First-principles data

compound	symmetry	system	theory	remark	result	experiment
monoclinic ordered Sc₀.₄In₀.₄Ga₀.₂N	Cm, monoclinic	S incorporated on the N sublattice (site 4 of 5), 1-in-15 replacement	DFT-PBE	doubtful: it includes the strain energy of another functional's geometry	substitution energy 1.30 eV	-
orthorhombic C1 Si1 Ti2	Pmc2₁, orthorhombic	(0 1 0) facet, 14.1 Å thick layer	PET-OMat-S (machine-learned potential)	-	surface energy 1.95 J/m²	-
Cu2Al3	P-1	neutral N interstitial, 35-atom cell	DFT-PBEsol	-	density of states within about 0.4 eV of the Fermi level 0.307 states/eV per atom	-
trigonal Ge1 Se6 Sn2	P3̄m1, trigonal	Nb incorporated on the Sn sublattice, 1-in-8 replacement	rev-vdW-DF2	-	substitution energy -1.13 eV	-
trigonal As2 In6 P3 Sb1	P31m, trigonal	-	SevenNet-0 (machine-learned potential)	-	shear modulus (Hill average) 18.27 GPa; Young's modulus (Hill average) 48.32 GPa; highest zone-centre vibration of the computed cell 293.1 cm⁻¹; energy of mixing from In2AsP and In2SbP in the P3m1 structure 1.495 meV/atom; Poisson's ratio (Hill average) 0.322; Vickers hardness (empirical estimate) 2.759 GPa	-
tetragonal LiFeAs (lithium iron arsenide)	P4/nmm, tetragonal	-	DFT-PBEsol	-	density of states within about 0.2 eV of the Fermi level 0.603 states/eV per atom; spin polarisation near the Fermi level -43.67 %; largest spin moment on one atom 0.360 μB	-
rhombohedral chromic chloride	-	-	LAK	-	largest spin moment on one atom 2.945 μB	ordered moment 2.86 μB (for Cr, at 5.5 K, by neutron diffraction, on a single crystal)
trigonal B1 Mo1 W1	P3m1, trigonal	neutral W-on-Mo antisite, 27-site supercell, all Δμ = 0 relative to the elemental phases	DFT (r2SCAN)	-	defect formation energy 0.05 eV	-
zinc-blende SiGe	F-43m	-	HSE06@PBE	-	calculated smallest direct gap 2.463 eV	-
tetragonal ordered W₀.₅Mo₀.₅O₃	P4cc, tetragonal	Ta incorporated on the W sublattice, 1-in-4 replacement	DFT-PBE	doubtful: the moment doesn't fit the electron count, so bands are partly filled on this k-mesh	calculated widest gap near the Fermi level 0.208 eV; calculated gap between filled and empty levels 0.000 eV	-
Hf1 Ru1	-	slab cut parallel to the (110) plane, around 9 angstroms thick, outermost hafnium swapped out for titanium	DFT-PBEsol	-	work function 4.13 eV	-
trigonal CdGeN₂ (cadmium germanium nitride)	P3m1, trigonal	(112̄0) facet, 6.6 Å thick layer	WC	-	electron affinity 4.88 eV	-
rhombohedral C3 Si1	R3m, rhombohedral	(112̄0) facet, 8.5 Å thick layer	MEAM (force field)	-	surface energy 2.74 J/m²	-
1T-titanium(IV) selenide	-	ultrathin sheet, 1-layer	rev-vdW-DF2	-	density of states within about 0.2 eV of the Fermi level 0.281 states/eV per atom	-
2H-AuAlO₂	P6₃/mmc, hexagonal	(101̄0) facet, 5.1 Å thick layer	MACE-MPA-0 (machine-learned potential)	-	surface energy 0.79 J/m²	-
zincblende copper monochloride	F4̄3m, cubic	(1 1 0) facet, 16.8 Å thick layer	PBE+D3	doubtful: the cells may differ in a second way, such as a distortion that only some of them made, so their differences needn't come from the stated change	electron affinity 3.94 eV	-
monoclinic ordered Hf₁.₅Zr₀.₅CN	Pm, monoclinic	-	DFT (LDA)	-	density of states within about 0.4 eV of the Fermi level 0.223 states/eV per atom	-
WMoSeTe3	P3m1	Cl substituting for Se, 1 in 4	PET-MAD-S 1.6 (machine-learned potential)	doubtful: it includes the strain energy of another functional's geometry	substitution energy 0.44 eV	-
Ga3AsSb2	P3m1	Sn substituting for Ga (next to 1 As and 3 Sb), 1 in 12	revPBE	doubtful: it includes the strain energy of another functional's geometry	substitution energy 0.84 eV	-
tetragonal As2 Co2 La1	I4/mmm, tetragonal	(1 0 1) facet, 11.4 Å thick layer	rSCAN	doubtful: it includes the strain energy of another functional's geometry	surface energy 1.21 J/m²	-
orthorhombic Ni1 Pd1 Si2	Pmm2, orthorhombic	-	DFT (r2SCAN)	-	energy of formation -0.39 eV per atom	-
orthorhombic ordered Zr₀.₅Ti₀.₅Si	Pmc2₁, orthorhombic	(0 1 0) facet, 10.3 Å thick layer	DFT-PBE	-	calculated band gap 0.00 eV	-
Cd2Zn3S5	Cm	Cu substituting for Zn (site 2 of 3), 1 in 9	DFT-PBEsol	-	lattice constant a 6.722 Å; lattice constant b 3.881 Å; lattice constant c 16.32 Å; mean distance from the doped site to its 4 nearest neighbours 2.297 Å; change in volume per atom -0.865 %	-
FeB-type YNi	-	-	DFT-PBEsol	-	energy of formation -0.41 eV per atom	-